Compound & Space group & Case & Theory & Remark & Result & experimental value \\
\hline
MgSnN2 & P3m1 & - & MACE-MPA-0 (machine-learned potential) & - & volume 14.5 A^3/atom & - \\
AgCuO & Cmme, no. 67 & - & HSE06 & doubtful: the step to a band edge, which was taken from another method's bands, may not hold here & calculated minimum direct band gap 1.605 eV & - \\
ReSeS & P-6m2, no. 187 & - & PBE+D3(BJ) & - & E_form -0.24 eV atom⁻¹ & - \\
PdCo2RuGe2 & P-6m2, no. 187 & - & PBE & - & D(E) averaged from about 0.2 eV below to about 0.2 eV above EF 1.140 states/eV per atom; near-EF spin polarization -40.77 %; largest on-site spin moment 0.946 μ_B & - \\
MgZnSe2 & R-3m, no. 166 & - & PET-OMat-S (machine-learned potential) & doubtful: the cell is unstable against strain in DFT & elastic modulus C11 94.34 GPa; elastic modulus C12 51.40 GPa; elastic modulus C13 34.19 GPa; elastic modulus C33 105.8 GPa; elastic modulus C44 7.99 GPa & - \\
Ni2AuSn & Cmcm, no. 63 & +2.4% [100] uniaxial strain, lateral dimensions fixed & PBEsol & - & ⟨dNN⟩ 2.602 angstrom; shortest Sn–X distance (X in the first shell) 2.592 angstrom; distance from Sn to its farthest first-shell neighbor 3.121 angstrom & - \\
rhombohedral InSe & - & [11-20] axis strained uniaxially by -0.8% & PBE+D3(BJ) & - & electron effective mass m* 0.07 m0 & unstrained InSe (layered, R3m): electron mass 0.081 m_e (along c, cyclotron resonance) \\
Ta2O5 & Cmmm & +0.8% biaxial strain in the (001) plane & LDA & - & cell parameter a 3.852 angstrom; lattice parameter b 13.05 angstrom; length of lattice vector c 3.845 angstrom; ρ 7.590 g/cm^3; ⟨dNN⟩ 1.937 angstrom; shortest O–X distance (X in the first shell) 1.909 angstrom & unstrained Ta2O5 (rhombic): density 8.2 g/cm³ \\
Sn2SiGe3 & P3m1, no. 156 & - & SevenNet-l3i5 (machine-learned potential) & - & wavenumber of the lowest-lying optical phonon at the Brillouin zone centre (negative if imaginary) 23.17 cm^-1 & - \\
Ge2Sc2S5 & - & freestanding sheet & r2SCAN & - & E_vac − E_VBM 6.25 eV & - \\
AgInGa2C2 & P-3m1, no. 164 & pressure: 3 GPa & LDA+SOC & - & D(E) averaged from about 0.2 eV below to about 0.2 eV above EF 0.263 states/eV per atom & - \\
MnCl2 & C2/m, no. 12 & [100] axis strained uniaxially by -1% & rev-vdW-DF2 & - & magnetic moment per atom 0.00 μ_B/atom & - \\
KO4I & I41/a, no. 88 & - & PBEsol & - & calculated minimum direct band gap 2.365 eV & - \\
Ti3SSe5 & P3m1, no. 156 & - & r²SCAN+rVV10 & - & D(E) averaged from about 0.2 eV below to about 0.2 eV above EF 0.232 states/eV per atom & - \\
Ir2Au2Ga3Si3 & Pm & - & revPBE & doubtful: it includes the strain energy of another functional's geometry & E_form -0.17 eV atom⁻¹ & - \\
Cs2AuInBr6 & Fm-3m & on the lattice of Cs2AgInBr6 & LDA & - & calculated electronic band gap 0.00 eV & - \\
InScO3 & R3c, no. 161 & - & PBE & - & directional harmonic mean hole mass ⟨1/mh*⟩⁻¹ 1.806 m0; Hill shear modulus 68.12 GPa; modulus of elasticity (Hill average) 179.2 GPa; elastic modulus C11 274.7 GPa; elastic modulus C12 138.2 GPa & - \\
Sn3Se5S & - & sheet & HSE06 & doubtful: the run may have ended in a false, metastable or unconverged electronic or spin state & electron affinity (EA) 5.16 eV & - \\
SiO2 & I41/amd, no. 141 & - & SCAN & - & directional harmonic mean hole mass ⟨1/mh*⟩⁻¹ 2.417 m0 & - \\
SrPbRu2O6 & I-42m, no. 121 & -1% equibiaxial strain in (110) & WC & - & calculated electronic band gap 0.00 eV & - \\
PtAuIn2Ge2 & R-3m, no. 166 & [11-20] axis strained uniaxially by +1.6% & PBE & - & length of lattice vector c 23.74 angstrom; ρ 9.623 g/cm^3; ⟨dNN⟩ 2.718 angstrom; shortest In–X distance (X in the first shell) 2.754 angstrom; distance from In to its farthest first-shell neighbor 3.525 angstrom; average transverse strain -0.722 % & - \\
Mg2TiO4 & P4122, no. 91 & -4.5% equibiaxial strain in (001) & AM05 & doubtful & directional harmonic mean hole mass ⟨1/mh*⟩⁻¹ 1.849 m0 & - \\
GaB2As2Sb & P3m1, no. 156 & - & PET-OMAD-S (machine-learned potential) & without LO-TO splitting & highest-frequency Γ mode without LO–TO splitting 628 cm^-1 & - \\
CdInScO4 & R3m, no. 160 & - & LDA & - & calculated electronic band gap 1.21 eV & - \\
YSeH & P-6m2, no. 187 & +0.5% equibiaxial strain in (0001) & PBE0@PBE & - & calculated minimum direct band gap 3.472 eV & - \\
Ta2W3CN4 & P-6m2, no. 187 & - & PET-OMat-S (machine-learned potential) & without LO-TO splitting & highest-frequency Γ mode without LO–TO splitting 703 cm^-1 & - \\
Mg2SiO4 & Fd-3m, no. 227 & +3.6% shear deformation between [001] and [110] & HSE06+D3(BJ) & - & calculated electronic band gap 6.48 eV & unstrained Mg2SiO4 (forsterite, Pnma): band gap 7.8 eV \\
NbVW2Ge4Si4 & Pmmm & +2.25% shear strain between [010] and [100] & PBEsol & - & D(E) averaged from about 0.4 eV below to about 0.4 eV above EF 0.318 states/eV per atom & - \\
Na2GeO3 & Cmc21 & - & LDA & doubtful: it includes the strain energy of another functional's geometry & E_form -2.00 eV atom⁻¹ & - \\
ScInTe3 & P3m1 & - & PBE0 & - & calculated electronic band gap 1.51 eV & - \\
LiSrTiH6 & F-43m, no. 216 & - & PET-OMat-S+D3(BJ) (machine-learned potential) & - & volume 12.0 A^3/atom & - \\
W4AlC3 & P63/mmc, no. 194 & - & rev-vdW-DF2 & - & D(E) averaged from about 0.4 eV below to about 0.4 eV above EF 0.570 states/eV per atom & - \\